Relaxed structures from a DFT study of Ce on Ti's site in BaTiO3 (R3m)

They can include metastable forms and reference structures, such as a clean host or a free molecule. Learned potentials proposed many of the starting structures, and made any amorphous part.

A periodic cell (Ba12CeO36Ti11), relaxed in r2SCAN with forces of up to 0.21 eV/Å left:
60
Lattice="-5.6797 6.5584 -4.6628 2.8399 8.198 4.6628 5.6797 6.5584 -4.6628" pbc="T T T"
O 1.51 12.239 -7.089
Ce 0.019 13.113 -5.782
Ti -2.734 8.142 -5.747
Ti 2.902 8.144 -5.741
O -2.852 6.601 -4.671
O 2.811 6.594 -4.665
O 4.201 9.03 -4.673
Ba -5.651 6.548 -4.641
Ba 0.031 6.534 -4.615
O -1.47 8.994 -4.623
O 1.387 9.012 -4.58
Ba -2.833 11.457 -4.602
Ba 2.899 11.456 -4.601
O 4.241 13.966 -4.586
Ba 0.024 16.421 -4.597
O 2.826 16.461 -4.638
O -0.041 11.339 -4.513
O 1.509 14.045 -4.513
Ti 5.786 9.885 -3.485
Ti -2.722 4.856 -3.402
Ti 0.093 9.785 -3.416
Ti 2.965 14.689 -3.41
O 4.125 5.698 -2.393
O 5.632 8.34 -2.393
O -2.842 3.3 -2.33
Ba 0.027 3.275 -2.277
O 2.804 3.307 -2.331
O -1.44 5.721 -2.324
O 1.367 5.76 -2.273
Ba -2.77 8.201 -2.288
O -0.036 8.183 -2.275
Ba 2.84 8.21 -2.295
O 1.389 10.624 -2.29
O -1.47 10.658 -2.262
O 4.2 10.712 -2.279
O 7.06 10.678 -2.339
Ba 5.701 13.107 -2.271
O 2.839 13.166 -2.292
O 1.387 15.633 -2.253
O 4.244 15.619 -2.29
Ba 2.874 17.98 -2.294
Ba 0.036 13.107 -2.228
Ti 0.112 6.553 -1.122
Ti -2.734 11.423 -1.082
Ti 2.898 11.416 -1.083
O 1.382 2.516 0.043
O -0.038 4.951 0.026
O 1.36 7.37 0.02
O 2.808 9.896 0.03
O -1.455 12.286 -0.017
O 1.402 12.314 0.011
O 4.219 12.3 0.027
O 7.042 12.305 0.039
O 4.121 7.46 0.116
Ba 0.029 9.829 0.061
Ti 5.706 13.005 1.178
Ti 2.868 8.188 1.323
O 2.8 6.61 2.363
O 1.38 9.037 2.381
O 4.196 9.025 2.37

A periodic cell (Ba12CeO36Ti11, charge +2), relaxed in r2SCAN with forces of up to 0.32 eV/Å left:
60
Lattice="-5.6797 6.5584 -4.6628 2.8399 8.198 4.6628 5.6797 6.5584 -4.6628" pbc="T T T"
O 1.615 12.049 -6.955
O -2.858 9.778 -6.948
Ce 0.137 13.098 -5.95
Ti 2.762 8.273 -5.813
O 2.825 6.513 -4.591
Ba 0.017 6.553 -4.65
O 4.276 9.015 -4.604
O 1.431 9.084 -4.639
O -1.322 9.173 -4.596
Ba 2.91 11.461 -4.605
O 4.279 13.973 -4.595
Ba 0.027 16.422 -4.63
O 2.877 16.375 -4.568
O 1.403 18.837 -4.625
O -2.785 6.547 -4.517
O -1.435 13.87 -4.468
O 1.545 13.947 -4.502
O -0.948 12.497 -4.176
Ti 5.65 9.791 -3.578
Ti 2.962 14.8 -3.541
Ti -0.028 9.677 -3.299
O 4.17 5.629 -2.366
O 1.386 10.682 -2.385
Ba 2.826 17.964 -2.37
O -1.362 5.746 -2.252
O 1.368 5.754 -2.276
Ba -2.78 8.226 -2.345
O 0.018 8.188 -2.282
Ba 2.821 8.187 -2.3
O 5.655 8.366 -2.333
O -1.389 10.618 -2.257
O -4.2 10.68 -2.268
O 4.236 10.67 -2.29
Ba 5.683 13.106 -2.306
O 5.757 17.93 -2.264
O -2.827 13.088 -2.231
O 2.896 13.079 -2.23
O -1.374 15.571 -2.21
O 1.432 15.612 -2.223
O 4.298 15.578 -2.25
Ba 0.138 13.205 -2.105
Ti -2.84 11.493 -1.269
Ti 0 16.396 -1.262
Ti -0.01 6.43 -1.184
Ti 2.921 11.521 -1.204
Ba 2.635 4.801 -0.059
Ba -2.824 14.738 -0.057
O -0.055 4.935 0.041
Ba 0.026 9.85 0.036
O 4.255 12.236 0.032
O 1.382 2.453 0.078
O 1.426 7.362 0.09
O 2.906 9.683 0.059
O 1.479 12.232 0.071
O -1.343 12.296 0.062
Ti 0.045 13.085 1.08
Ti 5.706 13.115 1.067
Ti 2.661 8.214 1.219
Ba 2.859 11.435 2.305
O 1.443 8.972 2.404

A periodic cell (Ba12CeO36Ti11), relaxed in r2SCAN with forces of up to 0.22 eV/Å left:
60
Lattice="-5.6797 6.5584 -4.6628 2.8399 8.198 4.6628 5.6797 6.5584 -4.6628" pbc="T T T"
O 1.555 12.216 -7.016
O -2.852 9.796 -6.914
O 2.854 9.782 -6.91
O 1.452 17.25 -6.932
Ce -0.005 13.108 -5.794
O -2.826 6.531 -4.594
O 2.825 6.532 -4.601
O -1.398 9.007 -4.555
O 1.414 8.997 -4.567
O 4.27 9.053 -4.61
Ba 2.878 11.467 -4.635
O 4.253 13.979 -4.566
O 2.852 16.4 -4.557
O 0.008 11.35 -4.476
O 1.523 14.007 -4.488
Ti 5.681 9.834 -3.581
Ti -0.004 9.73 -3.504
Ti 2.929 14.806 -3.518
O 4.128 5.657 -2.361
O 5.679 8.359 -2.36
O 1.378 5.766 -2.255
Ba -2.799 8.213 -2.331
Ba 2.812 8.214 -2.32
O 4.23 10.698 -2.27
Ba 0.004 13.119 -2.273
Ba 5.677 13.112 -2.316
Ba 2.834 18.009 -2.333
O -1.377 5.759 -2.247
O 0.006 8.189 -2.235
O 1.453 10.649 -2.234
O -1.45 10.655 -2.239
O -2.848 13.098 -2.219
O 2.852 13.107 -2.237
O -1.409 15.597 -2.218
O 1.408 15.614 -2.232
O 4.278 15.597 -2.237
Ti 0 6.51 -1.222
Ti -2.844 11.475 -1.246
Ti 2.841 11.494 -1.231
Ti -0.003 16.391 -1.249
Ti 5.677 16.418 -1.209
Ba 2.81 4.902 0.017
Ba -0.002 9.858 0.001
Ba 5.672 9.893 0.023
Ba 2.834 14.731 0.005
O 1.401 2.508 0.063
O 0.001 4.955 0.062
O 1.424 7.409 0.102
O 2.825 9.819 0.103
O -1.384 12.301 0.059
O 1.425 12.294 0.063
O 4.253 12.282 0.07
O 7.066 12.293 0.057
O 4.158 7.437 0.182
Ti 2.751 8.244 1.143
Ti -0.001 13.114 1.069
Ti 5.679 13.115 1.063
Ba 2.844 11.489 2.319
O 1.398 9.023 2.433
Ba 2.842 8.197 4.636

A periodic cell (Ba26CeO78Ti25), relaxed in r2SCAN with forces of up to 0.16 eV/Å left:
130
Lattice="-2.8399 11.4772 -4.6628 -8.5196 -1.6396 -9.3255 -5.6797 6.5584 9.3255" pbc="T T T"
O -9.792 8.935 -11.68
O -9.923 4.106 -11.569
Ce -11.359 9.833 -10.476
O -8.518 3.291 -9.252
Ba -8.473 8.165 -9.306
O -9.965 5.727 -9.225
O -7.093 10.684 -9.227
O -14.224 13.114 -9.228
O -11.368 8.08 -9.134
O -12.887 10.718 -9.14
O -9.834 10.72 -9.143
Ti -8.511 1.636 -8.276
Ti -11.355 6.449 -8.185
Ti -8.427 11.533 -8.188
O -8.524 0.169 -7.017
Ba -8.51 4.917 -6.989
Ba -5.672 9.833 -7.001
O -9.984 2.503 -6.906
O -7.057 2.502 -6.911
O -11.372 4.902 -6.886
O -5.669 4.902 -6.901
O -9.906 7.374 -6.881
O -7.112 7.385 -6.91
Ba -11.351 9.838 -6.923
O -8.497 9.809 -6.891
O -12.763 12.325 -6.888
O -9.949 12.328 -6.883
Ti -11.36 3.254 -5.896
Ti -5.677 3.28 -5.911
Ti -8.499 8.202 -5.905
Ti -11.371 13.127 -5.902
Ba -11.351 6.557 -4.655
Ba -5.684 6.551 -4.664
Ba -14.194 11.473 -4.651
Ba -8.527 11.477 -4.659
O -5.654 1.636 -4.567
Ba -8.513 1.689 -4.636
O -9.912 4.108 -4.567
O -7.118 4.108 -4.572
O -4.232 4.118 -4.573
O -8.512 6.522 -4.565
O -12.757 9.029 -4.569
O -9.969 9.028 -4.567
O -7.111 8.998 -4.585
O -4.287 9.006 -4.613
O -11.355 11.438 -4.567
O -5.702 11.445 -4.611
O -15.582 13.93 -4.608
O -12.753 13.931 -4.583
O -9.909 13.955 -4.562
Ti -8.513 4.929 -3.573
Ti -2.838 4.909 -3.582
Ti -11.357 9.833 -3.562
Ti -5.683 9.837 -3.612
Ti -14.197 14.748 -3.607
O -4.407 10.569 -2.358
Ba -11.356 3.29 -2.329
Ba -5.678 3.29 -2.323
Ba -2.836 8.15 -2.342
Ba -14.193 8.201 -2.343
Ba -8.519 8.194 -2.338
Ba -11.36 13.11 -2.336
Ba -5.721 13.13 -2.346
O -4.238 0.839 -2.242
O -8.516 3.258 -2.245
O -2.846 3.25 -2.248
O -7.079 5.735 -2.235
O -4.279 5.746 -2.237
O -12.756 5.753 -2.238
O -9.954 5.756 -2.248
O -5.696 8.137 -2.246
O -11.35 8.169 -2.246
O -12.797 10.65 -2.24
O -9.932 10.669 -2.234
O -7.161 10.667 -2.247
O -14.18 13.06 -2.245
O -8.522 13.092 -2.234
O -12.717 15.591 -2.245
Ti -11.351 6.556 -1.255
Ti -5.678 6.553 -1.252
Ti -8.53 11.473 -1.251
Ti -2.817 1.65 -1.241
Ti -14.194 11.453 -1.245
Ba -8.514 4.915 -0.004
Ba -2.842 4.906 -0.005
Ba -11.357 9.839 -0.002
Ba -5.725 9.805 0.018
Ba -8.539 14.761 -0.002
O -4.276 2.47 0.099
O -1.411 2.485 0.051
O -11.335 4.893 0.055
O -5.681 4.887 0.096
O -12.792 7.407 0.056
O -9.918 7.391 0.095
O -7.125 7.391 0.094
O -4.245 7.361 0.104
O -8.519 9.81 0.094
O -12.751 12.312 0.094
O -9.967 12.305 0.094
O -7.104 12.319 0.101
O -11.357 14.731 0.092
Ti -5.69 3.283 1.082
Ti -8.52 8.195 1.087
Ti -11.351 13.103 1.088
Ti -5.775 13.162 1.142
Ba -5.688 6.55 2.337
Ba -11.317 6.575 2.316
Ba -8.531 11.468 2.34
O -7.106 4.116 2.427
O -4.235 4.111 2.43
O -8.517 6.539 2.421
O -9.956 9.027 2.422
O -7.08 9.029 2.42
O -4.299 9.02 2.446
O -5.699 11.451 2.442
O -9.907 13.946 2.413
O -7.123 13.942 2.424
O -8.518 16.368 2.426
Ti -8.516 4.914 3.408
Ti -5.676 9.837 3.418
Ti -8.541 14.763 3.426
Ba -8.499 8.206 4.658
O -7.066 5.755 4.757
O -4.284 5.759 4.759
O -5.685 8.175 4.762
O -7.127 10.666 4.762
O -8.521 13.094 4.756
Ti -5.672 6.561 5.735
O -7.122 7.39 7.09
Ba -5.673 6.555 9.291

A periodic cell (Ba12CeO36Ti11), relaxed in HSE06 with forces of up to 0.15 eV/Å left:
60
Lattice="-5.6797 6.5584 -4.6628 2.8399 8.198 4.6628 5.6797 6.5584 -4.6628" pbc="T T T"
O 1.5 12.247 -7.089
Ti 2.94 8.107 -5.753
Ce 0.031 13.119 -5.791
Ti -2.702 8.133 -5.73
O -2.86 6.625 -4.684
O 2.807 6.604 -4.682
O 4.183 9.021 -4.687
Ba -5.629 6.54 -4.65
Ba 0.041 6.531 -4.609
O -1.476 9.003 -4.628
O 1.366 9.021 -4.566
Ba -2.839 11.446 -4.589
Ba 2.928 11.439 -4.583
O 4.222 13.973 -4.572
Ba 0.045 16.415 -4.594
O 2.816 16.472 -4.649
O -0.048 11.346 -4.514
O 1.501 14.046 -4.514
Ti 5.822 9.882 -3.497
Ti -2.699 4.841 -3.372
Ti 0.129 9.79 -3.431
Ti 2.973 14.663 -3.407
O 4.12 5.709 -2.391
O 5.621 8.345 -2.399
O 7.041 10.678 -2.352
O -2.848 3.313 -2.338
Ba 0.031 3.267 -2.27
O 2.799 3.321 -2.344
O -1.454 5.716 -2.327
O 1.348 5.77 -2.258
Ba -2.747 8.199 -2.289
O -0.047 8.186 -2.273
Ba 2.836 8.219 -2.312
O 1.375 10.625 -2.287
O -1.493 10.665 -2.256
O 4.173 10.723 -2.256
Ba 5.706 13.093 -2.288
O 2.834 13.185 -2.291
O 4.229 15.62 -2.293
Ba 2.896 17.956 -2.302
Ba 0.054 13.096 -2.204
O 1.369 15.649 -2.244
Ti 0.142 6.56 -1.122
Ti -2.708 11.398 -1.073
Ti 2.921 11.399 -1.065
O 1.367 2.531 0.042
O -0.049 4.948 0.024
O 1.35 7.369 0.008
O 2.802 9.911 0.025
O -1.48 12.284 -0.032
O 1.381 12.329 0.024
O 4.211 12.304 0.035
O 7.014 12.313 0.042
O 4.114 7.467 0.108
Ba 0.037 9.818 0.064
Ti 5.733 12.983 1.182
Ti 2.898 8.171 1.334
O 2.792 6.63 2.351
O 1.367 9.039 2.38
O 4.181 9.025 2.356

A periodic cell (Ba12CeO36Ti11, charge +1, net moment 1 μB), relaxed in HSE06 with forces of up to 0.19 eV/Å left:
60
Lattice="-5.6797 6.5584 -4.6628 2.8399 8.198 4.6628 5.6797 6.5584 -4.6628" pbc="T T T"
O 1.515 12.261 -7.098
Ce 0.029 13.087 -5.779
Ti 2.94 8.095 -5.732
O 2.814 6.573 -4.658
O -2.767 6.754 -4.661
O 4.185 9.019 -4.672
O 2.825 16.485 -4.66
Ba 0.034 6.533 -4.633
O -1.474 8.982 -4.608
O -0.143 11.24 -4.571
Ba 2.941 11.431 -4.572
O 4.232 13.987 -4.56
Ba 0.04 16.416 -4.647
O 1.389 9.006 -4.544
O 1.512 14.006 -4.524
Ti 5.817 9.86 -3.496
Ti -2.704 4.825 -3.36
Ti 0.181 9.78 -3.376
Ti 2.971 14.657 -3.398
O 4.117 5.713 -2.388
O 5.631 8.336 -2.386
O 7.049 10.683 -2.351
O -2.833 3.328 -2.33
Ba 0.019 3.262 -2.284
O 2.821 3.316 -2.308
O -1.428 5.736 -2.291
Ba -2.775 8.206 -2.267
O -0.05 8.195 -2.265
Ba 2.851 8.214 -2.296
O 1.377 10.649 -2.293
O -1.485 10.676 -2.252
Ba 5.691 13.083 -2.291
O 2.833 13.188 -2.283
O 1.368 15.649 -2.304
O 4.241 15.621 -2.279
Ba 2.907 17.945 -2.328
O 1.337 5.791 -2.231
O 4.166 10.73 -2.242
Ba 0.04 13.084 -2.206
Ti -0.004 16.305 -1.288
Ti 0.079 6.51 -1.16
Ti -2.695 11.393 -1.082
Ti 2.942 11.412 -1.042
O 1.343 2.552 0.035
O -0.051 4.976 0.028
O 2.796 9.92 0.035
O -1.454 12.312 -0.027
O 7.015 12.32 0.049
O 1.378 12.354 0.038
Ba -2.777 14.745 0.002
Ba 2.797 4.886 0.058
O 1.395 7.407 0.059
O 4.144 7.469 0.135
Ba 0.029 9.818 0.075
O 4.208 12.308 0.052
Ti 2.789 8.097 1.237
Ti 5.761 13.016 1.15
O 2.795 6.646 2.345
O 1.377 9.047 2.405
O 4.24 9.051 2.386

A periodic cell (Ba12CeO36Ti11, charge +2), relaxed in HSE06:
60
Lattice="-5.6797 6.5584 -4.6628 2.8399 8.198 4.6628 5.6797 6.5584 -4.6628" pbc="T T T"
O -2.86 9.764 -6.933
O 1.613 12.051 -6.93
Ce 0.125 13.118 -5.966
Ti 2.749 8.264 -5.853
O 2.822 6.497 -4.582
O 4.294 9.014 -4.596
O 1.436 9.083 -4.61
O -1.288 9.197 -4.554
Ba 2.944 11.438 -4.605
O 4.271 13.984 -4.572
O 2.879 16.361 -4.554
O -2.789 6.531 -4.509
O -1.435 13.881 -4.464
O 1.552 13.941 -4.505
O -0.968 12.549 -4.196
Ti 5.655 9.768 -3.62
Ti 2.954 14.795 -3.588
Ti 0.005 9.643 -3.301
O 4.174 5.63 -2.363
Ba -2.773 8.234 -2.367
O 1.398 10.691 -2.359
Ba 2.816 17.937 -2.389
O 0.02 8.19 -2.274
Ba 2.819 8.193 -2.315
O 5.662 8.382 -2.329
O -4.168 10.688 -2.256
O 4.216 10.681 -2.266
Ba 5.676 13.092 -2.322
O -1.356 5.755 -2.223
O 1.35 5.765 -2.242
O -1.381 10.62 -2.233
O -2.828 13.083 -2.215
O 2.889 13.068 -2.213
O -1.364 15.578 -2.191
O 1.417 15.613 -2.2
O 4.299 15.583 -2.229
O 5.748 17.909 -2.244
Ba 0.133 13.201 -2.118
Ti -2.819 11.487 -1.318
Ti -0.006 16.393 -1.301
Ti -0.012 6.403 -1.201
Ti 2.919 11.529 -1.244
Ba 2.646 4.796 -0.07
Ba 0.02 9.866 0.029
Ba 5.703 9.887 0.01
O 4.258 12.243 0.049
O 7.067 12.284 0.047
Ba 2.862 14.731 0.004
O 1.377 2.466 0.083
O -0.043 4.925 0.054
O 1.429 7.37 0.115
O 2.892 9.667 0.086
O -1.334 12.306 0.08
O 1.456 12.251 0.091
Ti 5.73 13.115 1.027
Ti 0.025 13.096 1.056
Ti 2.63 8.222 1.198
Ba 2.85 11.434 2.273
O 1.435 8.967 2.411
Ba 2.848 8.171 4.574

A periodic cell (Ba12CeO36Ti11, charge +2), relaxed in DD-RSH-CAM:
60
Lattice="-5.6797 6.5584 -4.6628 2.8399 8.198 4.6628 5.6797 6.5584 -4.6628" pbc="T T T"
O 2.898 9.705 -6.896
O -2.857 9.759 -6.932
O 1.608 12.063 -6.938
Ce 0.125 13.136 -5.981
Ti 2.75 8.25 -5.859
O 2.821 6.489 -4.585
O 4.296 9.016 -4.596
O 1.443 9.068 -4.599
Ba 2.949 11.433 -4.608
O 4.266 13.977 -4.565
O -2.793 6.525 -4.511
O -1.268 9.204 -4.539
O -1.443 13.919 -4.483
O 1.556 13.946 -4.513
O 2.88 16.352 -4.548
O -0.977 12.599 -4.222
Ti 5.653 9.768 -3.631
Ti 2.951 14.787 -3.591
Ti 0.022 9.629 -3.292
O 4.174 5.632 -2.374
Ba -2.763 8.238 -2.374
O 1.4 10.685 -2.354
Ba 2.817 17.93 -2.394
O 0.02 8.185 -2.262
Ba 2.815 8.193 -2.315
O 5.667 8.386 -2.341
O -4.155 10.688 -2.252
O 4.207 10.682 -2.26
Ba 5.678 13.086 -2.321
O -1.353 5.755 -2.216
O 1.346 5.763 -2.233
O -1.376 10.624 -2.23
O -2.824 13.077 -2.214
O 2.884 13.062 -2.211
O -1.362 15.582 -2.186
O 1.405 15.615 -2.197
O 4.296 15.58 -2.225
Ba 0.129 13.193 -2.125
Ti -2.81 11.481 -1.321
Ti -0.014 16.39 -1.304
Ti -0.008 6.399 -1.195
Ti 2.92 11.534 -1.237
Ba 2.657 4.794 -0.069
Ba 0.014 9.867 0.037
Ba 5.7 9.894 0.006
O 4.257 12.244 0.046
O 7.064 12.284 0.05
Ba 2.857 14.727 0.005
O 1.375 2.471 0.083
O -0.041 4.921 0.055
O 1.429 7.367 0.122
O 2.877 9.664 0.098
O -1.331 12.309 0.081
O 1.449 12.255 0.093
Ti 5.739 13.117 1.028
Ti 0.021 13.102 1.059
Ti 2.628 8.217 1.197
Ba 2.849 11.434 2.269
O 1.431 8.964 2.411
Ba 2.847 8.168 4.563

A periodic cell (Ba12CeO36Ti11), relaxed in DD-RSH-CAM with forces of up to 0.14 eV/Å left:
60
Lattice="-5.6797 6.5584 -4.6628 2.8399 8.198 4.6628 5.6797 6.5584 -4.6628" pbc="T T T"
O 1.506 12.243 -7.089
Ti 2.941 8.101 -5.757
Ce 0.031 13.117 -5.791
Ti -2.699 8.135 -5.731
O -2.86 6.635 -4.688
O 2.809 6.608 -4.686
O 4.181 9.015 -4.692
O 2.817 16.478 -4.653
Ba 0.041 6.531 -4.61
O -1.481 9.001 -4.629
O 1.359 9.025 -4.557
Ba -2.842 11.444 -4.591
Ba 2.934 11.431 -4.583
O 4.22 13.972 -4.567
Ba 0.041 16.424 -4.592
O -0.043 11.347 -4.51
O 1.506 14.044 -4.513
Ti 5.827 9.875 -3.493
Ti -2.698 4.841 -3.363
Ti 0.127 9.795 -3.432
Ti 2.971 14.657 -3.408
O 4.12 5.703 -2.396
O 5.629 8.345 -2.401
O 7.041 10.676 -2.357
O -2.845 3.312 -2.344
Ba 0.036 3.273 -2.269
O 2.8 3.325 -2.347
O -1.457 5.714 -2.328
O 1.344 5.777 -2.253
Ba -2.739 8.2 -2.289
O -0.044 8.185 -2.27
Ba 2.836 8.222 -2.316
O 1.37 10.623 -2.29
O -1.498 10.668 -2.254
Ba 5.707 13.086 -2.283
O 2.836 13.19 -2.293
O 4.235 15.618 -2.297
Ba 2.896 17.949 -2.3
O 4.165 10.725 -2.249
Ba 0.054 13.099 -2.197
O 1.364 15.653 -2.243
Ti 0.142 6.561 -1.122
Ti -2.708 11.397 -1.074
Ti 2.921 11.4 -1.06
O 1.367 2.53 0.045
O -0.045 4.946 0.029
O 1.346 7.366 0.006
O 2.8 9.915 0.024
O -1.488 12.282 -0.036
O 1.378 12.33 0.026
O 4.208 12.302 0.035
O 7.011 12.313 0.047
Ba -2.79 14.736 0.004
O 4.115 7.466 0.11
Ba 0.036 9.821 0.057
Ti 5.736 12.985 1.186
Ti 2.902 8.169 1.33
O 2.793 6.634 2.347
O 1.365 9.039 2.381
O 4.173 9.022 2.353

A periodic cell (Ba12CeO36Ti11, charge +1, net moment 1 μB), relaxed in DD-RSH-CAM with forces of up to 0.13 eV/Å left:
60
Lattice="-5.6797 6.5584 -4.6628 2.8399 8.198 4.6628 5.6797 6.5584 -4.6628" pbc="T T T"
O 1.522 12.258 -7.094
Ce 0.032 13.09 -5.783
Ti 2.936 8.087 -5.731
O 2.819 6.579 -4.662
O -2.78 6.749 -4.68
O 4.185 9.012 -4.673
O 2.824 16.493 -4.664
Ba 0.033 6.529 -4.631
O -1.46 9.01 -4.611
O -0.12 11.254 -4.556
Ba 2.946 11.43 -4.574
O 4.228 13.987 -4.561
Ba 0.043 16.416 -4.646
O 1.391 9.014 -4.536
O 1.516 14.013 -4.525
Ti 5.817 9.853 -3.496
Ti -2.707 4.826 -3.362
Ti 0.187 9.798 -3.372
Ti 2.962 14.652 -3.4
O 4.119 5.707 -2.392
O 5.641 8.337 -2.392
O 7.044 10.675 -2.359
O -2.831 3.331 -2.336
Ba 0.017 3.259 -2.281
O 2.824 3.318 -2.313
O -1.427 5.738 -2.289
Ba -2.771 8.211 -2.272
O -0.05 8.203 -2.274
Ba 2.849 8.207 -2.304
O 1.382 10.65 -2.284
Ba 5.691 13.079 -2.288
O 2.836 13.193 -2.285
O 4.241 15.619 -2.279
O 1.365 15.653 -2.299
Ba 2.914 17.941 -2.329
O 1.33 5.795 -2.226
O -1.483 10.682 -2.245
O 4.165 10.727 -2.237
Ba 0.037 13.086 -2.201
Ti -0.021 16.282 -1.288
Ti 0.07 6.512 -1.16
Ti -2.698 11.396 -1.086
Ti 2.941 11.41 -1.04
O 1.345 2.55 0.035
O -0.047 4.977 0.027
O 2.801 9.919 0.034
O -1.464 12.308 -0.029
O 1.38 12.354 0.04
Ba -2.782 14.739 -0.002
Ba 2.792 4.889 0.063
O 1.399 7.406 0.061
O 4.135 7.469 0.133
Ba 0.023 9.818 0.08
O 4.212 12.301 0.051
O 7.015 12.317 0.057
Ti 2.783 8.095 1.23
Ti 5.759 13.003 1.166
O 2.794 6.646 2.344
O 1.374 9.044 2.408
O 4.241 9.049 2.385
